GeSi<sub>3</sub>O<sub>8</sub> (R3m) was studied in revPBE, where its E<sub>form</sub> equals -2.2 eV/atom.
NaCl-type strontium telluride (+1.2% uniaxial strain along [001]) was studied in GW (G0W0@PBE), where its calculated direct band gap equals 3.714 eV. Experimentally, unstrained SrTe (Fm-3m) has a smallest direct gap of 3.6 eV (optical spectroscopy).
Li<sub>2</sub>TaNbO<sub>6</sub> (C2) (+2% uniaxial strain along [010]) was studied in MACE-MPA-0+D3(BJ) (machine-learned potential), where its volume per atom equals 12 Å³/atom.
ZrCrN<sub>2</sub> (P4/mmm) (on the lattice of ZrTiN2) was studied in DFT-r2SCAN (remark: without LO-TO splitting), where its ω<sub>max</sub>(Γ) equals 561 cm⁻¹.
Within DFT-PBEsol, Cs<sub>2</sub>Pb<sub>2</sub>BrCl<sub>5</sub> (I4/mmm) is found to have an E<sub>form</sub> of -1.5 eV/atom.
Within PBEsol+SOC, zinc-blende SiGe (remark: doubtful: it includes the strain energy of another functional's geometry) is found to have a relative energy E<sub>rel</sub> (reference: Cm structure) of -5.41 meV/atom.
CuMg (Pm-3m) (+0.75% shear strain between [001] and [110]) was studied in EAM (force field) (remark: without LO-TO splitting), where its ω<sub>max</sub>(Γ) equals 265 cm⁻¹.
bcc indium (started as I4/mmm) was studied in DFT-PBEsol, where its D(E) averaged from about 0.2 eV below to about 0.2 eV above E<sub>F</sub> equals 0.454 states/eV per atom, its average Fermi velocity equals 15.36 10⁵ m/s, its elastic stiffness c11 equals 42.16 GPa, its elastic stiffness c12 equals 44.99 GPa, its elastic stiffness c44 equals 12.16 GPa and its total energy with respect to the body-centered cubic phase equals 0.00 meV/atom.
W<sub>4</sub>GaAlC<sub>2</sub> (P-6m2) (+0.5% uniaxial strain along [0001]) was studied in CHGNet 0.3.0 (machine-learned potential), where its volume per atom equals 13 Å³/atom.
InGa2AlO6 (R3) was studied in DFT-PBE (remark: doubtful: it includes the strain energy of another functional's geometry), where its E<sub>form</sub> equals -1.9 eV/atom.
omega-niobium was studied in PET-MAD-S 1.6 (machine-learned potential) (remark: without LO-TO splitting), where its ω<sub>max</sub>(Γ) equals 198 cm⁻¹.
Within MACE-MPA-0+D3(BJ) (machine-learned potential), LiNbS<sub>3</sub> (R3c) is found to have an E<sub>form</sub> of -1.0 eV/atom.
Within DFT-PBEsol, Ca<sub>6</sub>ZrO<sub>8</sub> (Fm-3m) is found to have a total (electronic + ionic) dielectric constant of 14.
HfZr<sub>2</sub>GeO<sub>8</sub> (P-4m2) (at 16 GPa) was studied in DFT-PBE, where its volume per atom equals 10 Å³/atom.
Within CHGNet 0.3.0 (machine-learned potential), Ti<sub>4</sub>C<sub>3</sub>N (R-3m) (+1.2% biaxial strain in the (0001) plane) is found to have a volume per atom of 10 Å³/atom.
Within DFT-PBEsol, Cu2Cl3 (R-3c) (remark: doubtful: it includes the strain energy of another functional's geometry) is found to have an E<sub>form</sub> of -0.5 eV/atom.
Cs2LiLaF6 (Fm-3m) was studied in PBE0@PBE, where its calculated direct band gap equals 10.28 eV.
Sr2FeB6O12 (P-1) was studied in PBE+U, where its E<sub>form</sub> equals -2.9 eV/atom.
GeSi<sub>2</sub>C<sub>3</sub> (P6<sub>3</sub>mc) (on the lattice of SnSi2C3) was studied in HSE06@PBE, where its calculated direct band gap equals 4.018 eV.
Within GFN1-xTB (tight binding), CSi<sub>7</sub> (Pmm2) is found to have a modulus of rigidity (Hill average) of 54.72 GPa, a VRH-averaged elastic modulus E of 139.2 GPa, a Poisson's ratio (Hill) of 0.272, a Vickers hardness H<sub>V</sub> from an empirical formula of 8.263 GPa, a v<sub>L</sub> (polycrystal) of 8.716 km s⁻¹ and a transverse elastic wave velocity in the polycrystal of 4.875 km s⁻¹.
chalcopyrite CuAlSe2 (I-42d) (-1.5% biaxial strain in the (001) plane) was studied in DFT-HSE06, where its calculated VBM–CBM gap equals 2.4 eV. Experimentally, unstrained CuAlSe2 (I-42d) has a band gap of 2.74 eV (single crystal, 77 K, photoreflectance A exciton).
TaSbO5 (I4mm) was studied in PET-MAD-S 1.6 (machine-learned potential), where its volume per atom equals 18 Å³/atom.
Sn4S3Se5 (Cm) was studied in SevenNet-l3i5+D3(BJ) (machine-learned potential), where its B<sub>0</sub> equals 30 GPa.
Na<sub>2</sub>Ti<sub>2</sub>Sb<sub>2</sub>O (I4/mmm) (+3.6% biaxial strain in the (110) plane, other dimensions held) was studied in DFT (LDA), where its D(E) averaged from about 0.2 eV below to about 0.2 eV above E<sub>F</sub> equals 0.593 states/eV per atom and its maximum local spin moment equals 0.000 μB.
Within DFT-PBEsol, InGaSb2 (P3m1) (+2% uniaxial strain along [11-20], other dimensions held) is found to have an average nearest-neighbor distance of 2.709 Å, a shortest Sb–neighbor distance in the first coordination shell of 2.669 Å and a maximum first-shell bond length around antimony of 2.835 Å.
Within DFT-PBE, NaLi<sub>3</sub>Ta<sub>2</sub>Nb<sub>2</sub>O<sub>12</sub> (Cm) (+1.5% biaxial strain in the (001) plane) is found to have a cell parameter a of 13.67 Å, a lattice parameter b of 6.981 Å, a length of lattice vector c of 7.714 Å, a ρ of 4.239 g cm⁻³, an average nearest-neighbor distance of 1.922 Å and a shortest O–neighbor distance in the first coordination shell of 1.786 Å.
Within DFT-PBE, Bi2FeAlO6 (R3) (+0.75% biaxial strain in the (0001) plane) is found to have a volume per atom of 12 Å³/atom.
Within MACE-MPA-0 (machine-learned potential), InSnTe<sub>2</sub> (P4/mmm) (-1% biaxial strain in the (001) plane) is found to have a strain energy E<sub>s</sub> of 1.757 meV/atom and a direction-averaged in-plane stress σ<sub>ip</sub> (positive for tension) of -0.903 GPa.
Y<sub>2</sub>Ge<sub>2</sub>O<sub>5</sub> (P-3m1) was studied in rev-vdW-DF2, where its volume per atom equals 15 Å³/atom.
Pb<sub>3</sub>ZnS<sub>2</sub>Se<sub>2</sub> (Cm) was studied in r2SCAN+rVV10, where its effective mass of electrons equals 0.34 m_e.
Cd<sub>2</sub>AsCl (P3m1) was studied in DFT-PBE, where its cell parameter a equals 4.495 Å, its length of lattice vector c equals 7.073 Å, its ρ equals 4.498 g cm⁻³ and its average nearest-neighbor distance equals 2.641 Å.
Within PBE+D3(BJ), In3GaSe2S2 (P3m1) (-4.5% biaxial strain in the (0001) plane) is found to have a cell parameter a of 3.710 Å, a length of lattice vector c of 16.72 Å, a ρ of 5.299 g cm⁻³, an average nearest-neighbor distance of 2.513 Å, a shortest Se–neighbor distance in the first coordination shell of 2.460 Å and a maximum first-shell bond length around selenium of 2.596 Å.